formula & space group & case & method & remark & result & expt. \\
\hline
GdYP2 & R-3m & - & r²SCAN & doubtful: it includes the strain energy of another functional's geometry & formation enthalpy -1.84 eV atom⁻¹ & - \\
Hg$_3$SeTe$_2$ & P$\bar{3}$m1 & - & PBEsol & - & formation enthalpy -0.07 eV atom⁻¹ & - \\
SrCu$_2$O$_2$ & I4$_1$/amd & +1% (110) biaxial strain & rigid-ion Morse (force field) & doubtful: it relaxed to a cell whose proportions differ from the given one's by over 8% & mean atomic volume 13.8 Å³/atom & - \\
ordered Hf$_{0.25}$Ti$_{0.75}$Si$_{0.5}$Ge$_{0.5}$ & Pm & at 6 GPa & LDA & - & mean atomic volume 14.8 Å³/atom & - \\
zinc indium telluride & I$\bar{4}$ & - & HSE06@PBE & - & calculated min. direct gap 1.658 eV & smallest direct gap = 1.87 eV (reflectivity) \\
Ga3AlAs3Sb & Pmm2 & - & PET-MAD-S 1.6 (machine-learned potential) & - & lowest zone-center optical phonon frequency (negative if imaginary) 61.71 1/cm & - \\
Ruddlesden-Popper Sr3Mo2O7 & I4/mmm & - & r²SCAN & - & mean atomic volume 13.5 Å³/atom & - \\
FeCoB & Ima2 & - & LDA & - & mean atomic volume 8.3 Å³/atom & - \\
YIn$_3$ & Fm$\bar{3}$m & at 3 GPa & PBEsol & - & DOS within ~0.2 eV of E$_F$ 0.678 states/eV per atom; average Fermi velocity 7.248 10⁵ m/s & - \\
Ti$_3$VO$_8$ & C222 & - & PBE & - & max. atomic spin moment m$_s$ 0.839 Bohr magnetons & - \\
cuprite (copper(I) oxide) & - & - & PBE+U & - & conduction-band effective mass 0.66 m_e & electron mass = 0.96 m_e \\
ordered CdBr$_{1.5}$I$_{0.5}$ & P$\bar{6}$m2 & - & LDA & - & unit-cell edge length a 4.669 Å; c-axis lattice parameter 10.82 Å; mass density 4.806 g/cm^3; mean NN distance 2.676 Å & - \\
MoPd$_2$NiGe$_2$ & P$\bar{4}$m2 & - & LDA & - & DOS within ~0.2 eV of E$_F$ 1.055 states/eV per atom & - \\
CrPtSe$_4$ & P2/m & - & rev-vdW-DF2 & - & mass density 7.637 g/cm^3; mean NN distance 2.506 Å; unit-cell edge length a 5.270 Å; b lattice parameter 3.694 Å; c-axis lattice parameter 6.287 Å; β (conventional cell) 90.34 deg & - \\
GeBi$_3$SbSe$_7$ & P3m1 & - & r2SCAN+rVV10 & - & mean atomic volume 27.5 Å³/atom & - \\
MnFe$_2$Pt & Pmm2 & +1% (100) biaxial strain & r²SCAN & - & calculated energy band gap 0.00 eV & - \\
HfZr4CN4 & R-3m & +3% biaxial strain in the (11-20) plane, other dimensions held & MACE-MPA-0 (machine-learned potential) & - & strain-induced change in total energy 38.61 meV atom⁻¹; average in-plane stress (tensile positive) 15.30 GPa & - \\
4H-silicon carbide & - & - & SevenNet-0+D3(BJ) (machine-learned potential) & - & mean atomic volume 10.3 Å³/atom & SiC (R3m): volume = 10.33 Å³/atom (diffraction) \\
Y$_2$PtPdBi$_2$ & R3m & - & PET-OMat-S (machine-learned potential) & - & mean atomic volume 25.5 Å³/atom & - \\
T1-phase sodium niobate & - & -3% (001) biaxial strain & PBEsol & - & maximum first-shell Na–neighbour separation r$_{max}$ 2.930 Å; strain perpendicular to the (001) plane 1.497 % & - \\
zinc-blende cadmium selenide & - & - & LDA & - & mean atomic volume 27.2 Å³/atom & CdSe (P63mc): volume = 28.05 Å³/atom (diffraction) \\
germanium selenide & - & sheet & WC & - & hole effective mass (harmonic mean over directions) 0.201 m_e & - \\
CsCr$_2$P$_2$ & I4/mmm & - & PET-OMat-S (machine-learned potential) & - & elastic stiffness coefficient c$_{44}$ 15.40 GPa; ν (Hill average) 0.187; aggregate compressional wave velocity V$_P$ 3.749 km/s; shear sound speed (polycrystalline) 2.326 km/s; θ$_D$^el 265.1 K & - \\
Cd$_2$NF & R$\bar{3}$m & uniaxially strained by +1.5% along [0001] & PBEsol & - & DOS within ~0.2 eV of E$_F$ 0.165 states/eV per atom; average Fermi velocity 2.327 10⁵ m/s & - \\
rock-salt VC & Fm-3m & - & LDA (VWN) & - & calculated energy band gap 0.00 eV & band gap = 0 eV (NaCl type, a metal, no gap) \\
BiSbSTe$_2$ & R3m & - & PW91 & - & calculated energy band gap 0.18 eV & - \\
ScNbSi$_2$ & Pmn2$_1$ & - & PBE & - & formation enthalpy -0.74 eV atom⁻¹ & - \\
TaMoS2Te2 & P3m1 & at 3 GPa & PBE+D3(BJ) & - & calculated energy band gap 0.00 eV & - \\
LuAuGe & P63mc & +1.5% uniaxial strain along [11-20] & PBE & - & mean transverse normal strain -0.529 % & - \\
ordered Ba$_{0.5}$Sr$_{0.5}$ZrO$_3$ & Fm$\bar{3}$m & - & PBEsol & - & ν (Hill average) 0.254; aggregate compressional wave velocity V$_P$ 7.101 km/s; shear sound speed (polycrystalline) 4.079 km/s; θ$_D$^el 554.6 K & - \\
Bi2Te2Se & R-3m & -1.5% biaxial strain in the (0001) plane & SevenNet-0+D3(BJ) (machine-learned potential) & - & mean atomic volume 31.3 Å³/atom & - \\
ordered Cd$_{0.5}$Zn$_{0.5}$SnO$_3$ & R3 & - & r²SCAN & - & calculated min. direct gap 1.974 eV & - \\